* NaInAs2O7 in C2: HSE06 calculated smallest valence-to-conduction band gap at the same k-point 4.660 eV
* MgCN2 in Pnma, at 6 GPa: DD-RSH-CAM calculated smallest valence-to-conduction band gap at the same k-point 7.223 eV
* B1 CdS, +0.5% uniaxial strain along [110]: PBEsol+D3(BJ)+SOC (remark: doubtful: the gap is so narrow that the bands may be crossed or inverted) calculated smallest valence-to-conduction band gap at the same k-point 1.528 eV; vs observed: unstrained CdS (P63mc): band gap 2.4 eV (bulk)
* Zn2SnSiN4 in I-4, -1% biaxial strain in the (001) plane: HSE06 calculated smallest valence-to-conduction band gap at the same k-point 2.885 eV
* MgH4O2Br2 in C2/m: HSE06 calculated smallest valence-to-conduction band gap at the same k-point 5.694 eV
* CsCaCl3 in P4/mbm: LDA calculated smallest valence-to-conduction band gap at the same k-point 5.393 eV
* NaYSSe in R3m: WC calculated smallest valence-to-conduction band gap at the same k-point 2.698 eV
* In2AlN3 in P3m1, -2% biaxial strain in the (0001) plane: M06-HF calculated smallest valence-to-conduction band gap at the same k-point 7.564 eV
* MgZn2CdTe4 in Pm: GLLB-SC calculated smallest valence-to-conduction band gap at the same k-point 2.131 eV
* Hg2SeS in C2/m: r²SCAN+SOC calculated smallest valence-to-conduction band gap at the same k-point 0.574 eV
* hexagonal BN: GW (G0W0 from r²SCAN) calculated smallest valence-to-conduction band gap at the same k-point 6.553 eV; vs observed: BN (hexagonal (layered), P63/mmc): smallest direct gap 6.42 eV (film, 300 K, photocurrent excitation spectroscopy)
* BaPdO3 in P63mc, -2.4% uniaxial strain along [11-20]: BLYP calculated smallest valence-to-conduction band gap at the same k-point 1.467 eV
* Ca2SnGeSe4 in P2/m, -2.25% biaxial strain in the (001) plane, other dimensions held: DD-PBE0 calculated smallest valence-to-conduction band gap at the same k-point 1.450 eV
* PdTeO3 in P21/m, +1% biaxial strain in the (001) plane: LDA (VWN) calculated smallest valence-to-conduction band gap at the same k-point 0.859 eV
* GeInF5 in C2/c: r2SCAN calculated smallest valence-to-conduction band gap at the same k-point 3.920 eV
* Sc2O3 in C2/m: GAM calculated smallest valence-to-conduction band gap at the same k-point 3.930 eV; vs observed: Sc2O3 (Ia-3): band gap 6.0 eV (approximate)